Computed values

* PdAuSnSb (space group P3m1, trigonal): GGA-PBE mean atomic volume 22.7 A^3/atom
* MgMoN2 (space group P63/mmc, hexagonal), pressure: 12 GPa: GGA-PBEsol mean atomic volume 9.2 A^3/atom; vs experiment: MgMoN2 (P63/mmc) at ambient pressure: volume 9.68 Å³/atom (298 K, diffraction)
* rhombohedral barium titanium oxide (space group R3m, rhombohedral), pressure: 2.5 GPa: rigid-ion Morse (force field) (remark: doubtful) mean atomic volume 12.6 A^3/atom; vs experiment: BaTiO3 (R3m) at ambient pressure: volume 12.84 Å³/atom (diffraction)
* marcasite iron disulphide (space group Pnnm, orthorhombic), uniaxial strain ε = -1.5% along [001]: PET-OMAD-S+D3(BJ) (machine-learned potential) mean atomic volume 12.6 A^3/atom; vs experiment: unstrained FeS2 (Pnnm): volume 13.61 Å³/atom (diffraction)
* TiTaCu2 (space group P-6m2, hexagonal): r²SCAN+SOC mean atomic volume 14.8 A^3/atom
* rock-salt calcium monotelluride (space group Fm-3m, cubic): GGA-PBEsol mean atomic volume 31.1 A^3/atom; vs experiment: volume 31.93 Å³/atom (diffraction)
* Al (aluminium): revPBE mean atomic volume 16.3 A^3/atom; vs experiment: volume 16.41 Å³/atom (diffraction)
* Cd4Te3Se (space group P-43m, cubic): PET-OMAD-S (machine-learned potential) mean atomic volume 32.7 A^3/atom
* LaSBr (lanthanum sulfobromide) (space group P4/nmm, tetragonal): optB88-vdW mean atomic volume 26.5 A^3/atom
* beta-lithium aluminide: r2SCAN meta-GGA mean atomic volume 15.9 A^3/atom
* Ba3CdO4 (space group Pm-3m, cubic): PBE+D3 mean atomic volume 20.3 A^3/atom
* D022 TiAl3 (space group I4/mmm), at 3 GPa: GGA-PBEsol mean atomic volume 15.2 A^3/atom